First-principles data

According to DFT (r2SCAN), substitutional N on the O site (site 1 of 2) in SrZnO$_2$ in Pna2$_1$ (site fraction 1/16) (remark: doubtful: the cells may differ in a second way, such as a distortion that only some of them made, so their differences needn't come from the stated change) has a substitution energy E$_{sub}$ of 4.86 eV.
At the DFT (r2SCAN) level, substitutional Br on the Se site in Ge$_4$SeTe$_3$ in Pm (site fraction 1/4) shows an a-axis lattice constant of 4.374 Å, a lattice parameter b of 8.292 Å, a c of 6.019 Å, a mean dopant–neighbour distance over the 3 closest atoms of 2.990 Å and an atomic volume change ΔΩ/Ω$_0$ of 0.759 %.
According to hybrid DFT (HSE06), the (100) LaRuAsO surface in P4/nmm (6.1-Å-thick slab) has an electronic density of states near the Fermi level (within about 0.2 eV) of 0.214 states/eV per atom.
According to DFT (r2SCAN), Hg$_2$Zn$_3$CdS$_2$Se$_4$ in P1 has a polycrystalline transverse sound velocity of 1.879 km s⁻¹ and a Θ$_D$ (elastic) of 215.9 K.
According to DFT-PBEsol, Ca$_2$Mg$_3$Au$_2$Ga in Cm has a Θ$_D$ (elastic) of 227.9 K.
According to DFT (r2SCAN), HfTiNi$_2$Si$_2$ in R3m has an a-axis lattice constant of 3.991 Å, a c of 19.63 Å, a density of 7.357 g cm⁻³, a mean NN distance of 2.396 Å and a min. internuclear distance of 2.358 Å.
At the hybrid DFT (HSE06) level, a neutral Ru vacancy in Nb$_2$RuSi$_2$ in C2/m (calculated in a cell of 30 atoms) shows a theoretical highest occupied to lowest unoccupied eigenvalue gap of 0.000 eV.
According to DFT (r2SCAN), the (11-20) surface of Mg4Pt2GaSi in P-6m2 (8.6 Å film) has a specific surface energy of 1.20 J m-2.
At the MACE-MPA-0+D3(BJ) (machine-learned potential) level, a sheet of Li2PtBr6 in P-31m (1 layer) shows an E$_{form}$ of -1.09 eV/atom.
According to DFT (r2SCAN), RbGaH2 in Pnma has an a-axis lattice constant of 7.476 Å, a lattice parameter b of 4.485 Å and a c of 9.470 Å. Experimentally, it has a = 7.454, b = 4.484, c = 9.547 Å (298 K, diffraction, on the paper's own axes).
According to PBEsol+DMFT, a neutral H interstitial in CdMnBr4 in R-3m (24-atom cell) has a largest local d moment surviving at long times in the paramagnet of 4.879 μ_B and a max. instantaneous d moment of 4.890 μ_B.
At the DFT (r2SCAN) level, BaFeO$_6$I in P312 (remark: not the ground state) shows a theoretical bandgap of 1.20 eV.